Computed values

* chalcopyrite copper indium telluride: HSE06 E_f -0.43 eV atom⁻¹; vs lab value: formation enthalpy -107.1 kJ/mol
* KFe2As2 (No. 139): r2SCAN site magnetic moment (max.) 2.86 μB, magnitude of the spin polarisation P at the Fermi energy 0.0 %
* 4H-silicon carbide (No. 186): r²SCANh computed energy gap 3.19 eV; vs lab value: band gap 3.26 eV (4H polytype)
* V6GeSb (No. 200): r2SCAN K0 192 GPa
* RbKGdTaO5 (No. 129): r2SCAN site magnetic moment (max.) 6.91 μB, saturation magnetisation μ_0M_s 0.55 T, energy by which FM order is favored over the best competing order 0.0 meV per magnetic atom
* BiHg3Br3 (P31m): HSE06 computed minimum vertical gap between the valence and conduction bands 2.38 eV
* CsTlO2 (No. 61): r²SCAN+rVV10 average volume per atom 20.9 Å3/atom
* HfNbGe (I4/mmm): r2SCAN computed energy gap 0.00 eV
* LiCaSb (No. 216): r²SCAN+rVV10 D_calc 3.16 g cm⁻³, energy relative to competing phases 132 meV atom⁻¹, E_coh per atom 3.19 eV atom⁻¹
* Fe2CrVO6 (R-3): r2SCAN site magnetic moment (max.) 3.73 μB, saturation magnetisation μ_0M_s 0.59 T, energy by which FM order is favored over the best competing order -244 meV per magnetic atom
* Sr4Co2Fe2O11 (No. 10): r²SCAN+U D_calc 5.48 g cm⁻³
* MgZnTe2 (No. 122): PBE net spin moment 0.00 μB per atom
* TbCuZn (No. 44): PBE K0 73 GPa
* AgBiPo2 (No. 62): r²SCAN+rVV10 computed energy gap 0.00 eV
* CsCu2InSe3 (No. 131): a learned potential, on a structure that the potential relaxed and DFT didn't volume after relaxation with a machine-learning interatomic potential instead of DFT 25.49 Å3/atom, energy of formation ΔEf from a machine-learned interatomic potential at the geometry optimized with that potential rather than DFT -0.634 eV atom⁻¹, machine-learned force field energy above the hull of competing phases (MLFF-optimised geometry, not optimised by DFT) 118 meV atom⁻¹
* YZrN (No. 166), without spin polarization: rev-vdW-DF2 average volume per atom 18.2 Å3/atom